Simulation summary

- rhombohedral Al₆Ge₅ (R-3c): r²SCANh theoretical widest gap near the Fermi level 1.091 eV, theoretical gap between filled and empty levels 1.091 eV
- trigonal Sr₃Fe₂PbO₉ (P-3m1): DFT-r2SCAN theoretical band gap 0.00 eV
- cubic PuBi (Fm-3m): BEEF-vdW (remark: not the ground state) density of states within about 0.4 eV of the Fermi level 3.381 states/eV per atom, spin polarisation near the Fermi level 87.45 %, largest spin moment on one atom 5.224 μB [measured: ordered moment = 0.5 μB (for Pu)]
- trigonal Mo₂Se₃Te (P3m1), molybdenum-site indium (next to 3 Se and 3 Te), on 1 of 8 sublattice sites: rev-vdW-DF2 lattice constant a 3.362 Å, lattice constant c 13.48 Å, mean distance from the doped site to its 6 nearest neighbours 2.845 Å, change in volume per atom 2.629 %
- orthorhombic Pb₂SnSSe₂ (Imm2): DFT-PBEsol formation energy -0.50 eV/atom
- cubic TiFeIrGa (110) surface (F-43m), 4.2 Å thick layer: DFT-PBEsol work function 4.38 eV
- cubic Ti₃Ga₂N (001) surface (P4₁32), 5.1 Å thick layer: DFT-r2SCAN mean distance to the nearest neighbour 2.171 Å, distance between the film's outermost nuclei 4.438 Å, shortest distance between two atoms 1.876 Å
- NiAs-type AlP (P63/mmc), Pd substituting for Al, 1 in 24: r²SCAN+D3(BJ)-ATM substitution energy 0.69 eV
- orthorhombic K₂CdO₂ (Pbcn), potassium-site strontium, on 1 of 16 sublattice sites: AM05 (remark: doubtful: it includes the strain energy of another functional's geometry) substitution energy -1.33 eV
- monoclinic Ge₂BiSb₃Te₈ (Cm), neutral tellurium monovacancy (site 7 of 8), vs. pure elements, 42 atoms/cell: DFT-HSE06 (remark: doubtful: it includes the strain energy of another functional's geometry) formation energy 1.42 eV
- tetragonal NaAcPb₂S₄ (100) surface (I4/mmm), 14.8 Å thick layer: BEEF-vdW ionization potential 4.60 eV
- monoclinic Cu₂InAlO₄ (C2/m), neutral indium monovacancy, supercell size: 32 atoms: DFT-r2SCAN mean outward shift of the defect site's first shell of neighbours 0.158 Å, largest shift of a host atom 0.318 Å
- trigonal MgCd₂ZnSe₄ (11-20) surface (P3m1), 8.4 Å thick layer: r²SCAN+D3(BJ) electron affinity 3.85 eV
- orthorhombic Cs₂Mg₂Zn₆AsP₅ (Fmm2): SevenNet-l3i5 (machine-learned potential) volume 23.3 Å³/atom
- NpOI (P4/nmm): rVV10 (remark: doubtful) density of states within about 0.4 eV of the Fermi level 1.454 states/eV per atom, spin polarisation near the Fermi level 99.98 %
- ilmenite-type MgGeO₃, magnesium-site molybdenum, on 1 of 8 sublattice sites: PBEsol+DMFT largest lasting moment of a d shell in the paramagnet 1.898 μB, largest instantaneous moment of a d shell 2.098 μB
- ThCl4 (I41/a): HISS theoretical band gap 6.12 eV
- rhombohedral LiRuO₃ (11-20) surface (R3c), 7.5 Å thick layer: DFT-r2SCAN work function 5.75 eV
- Fr5Br4I (Immm), (100) surface, 7.9 Å film: DFT-r2SCAN surface energy 0.18 J/m2
- tetragonal Ba₂SrIn (P4/mmm): DFT-r2SCAN (remark: doubtful: the k-mesh, or the interpolation on it, may be too coarse) lattice constant a 4.334 Å, lattice constant c 10.73 Å
- trigonal Ba₂CaS₃ (P-3m1), barium-site lanthanum, 25% La doping: WC (remark: doubtful) net spin moment of the cell 0.000 μB, largest spin moment on one atom 0.000 μB
- orthorhombic RhAsS (Pca2₁): DFT-HSE06 volume 16.0 Å³/atom
- Mg2Pb2SnS5 (R3m), (11-20) surface, 3.9 Å film: r²SCAN+rVV10+SOC (remark: doubtful: it includes the strain energy of another functional's geometry) surface energy 0.30 J/m2
- tetragonal CaRhAsF (100) surface (P4/nmm), 10.0 Å thick layer: r²SCAN+D3(BJ) density of states within about 0.2 eV of the Fermi level 0.211 states/eV per atom